Simulation summary

rev-vdW-DF2 run on cubic SrF2 (remark: without LO-TO splitting) finished: top optical phonon = 284 cm-1; vs lab value: highest zone-centre phonon = 383 cm⁻¹ (fluorite, 300 K)
HSEsol run on rock-salt LaS (Fm-3m) (remark: without LO-TO splitting) finished: top optical phonon = 274 cm-1
revPBE+D3 run on Ba2YCu3O7 (Pmmm) (remark: without LO-TO splitting) finished: top optical phonon = 584 cm-1
r²SCAN+D3 run on rock-salt AgF (remark: without LO-TO splitting) finished: top optical phonon = 202 cm-1; vs lab value: zone-centre TO phonon = 176 cm⁻¹ (low temperature)
BLYP run on niningerite (MgS) (remark: without LO-TO splitting) finished: top optical phonon = 190 cm-1; vs lab value: highest zone-centre phonon = 240 cm⁻¹ (infrared spectroscopy)
r²SCAN+rVV10, harmonic run on rhombohedral Sb2Te3 (R-3m) (remark: without LO-TO splitting) finished: top optical phonon = 173 cm-1; vs lab value: highest zone-centre phonon = 165 cm⁻¹ (rhombohedral, Raman spectroscopy)
r²SCAN0 run on alpha-MoO3 (Pnma) (remark: without LO-TO splitting) finished: top optical phonon = 1124 cm-1; vs lab value: highest zone-centre phonon = 1000 cm⁻¹ (298 K, b_u Mo-O1 stretch, infrared spectroscopy)
DFT-PBE run on monoclinic VLaO4 (remark: without LO-TO splitting) finished: top optical phonon = 865 cm-1; vs lab value: highest zone-centre phonon = 881 cm⁻¹ (monazite, infrared)
r²SCAN+rVV10 run on B2 CsBr (remark: without LO-TO splitting) finished: top optical phonon = 78 cm-1; vs lab value: highest zone-centre phonon = 76.39 cm⁻¹ (measured phonon dispersion)
r²SCAN+rVV10 run on scheelite WSrO4 (remark: without LO-TO splitting) finished: top optical phonon = 935 cm-1; vs lab value: highest zone-centre phonon = 921 cm⁻¹ (room-temperature Raman scattering)
optB88-vdW run on IrNa2O3 (C2/m) (remark: without LO-TO splitting) finished: top optical phonon = 525 cm-1
PBE+D3 run on pyrophanite (TiMnO3) (R-3) (remark: D3 may have made this false; without LO-TO splitting) finished: top optical phonon = 632 cm-1; vs lab value: highest zone-centre phonon = 684 cm⁻¹ (ilmenite, ceramic, 300 K, Raman spectroscopy)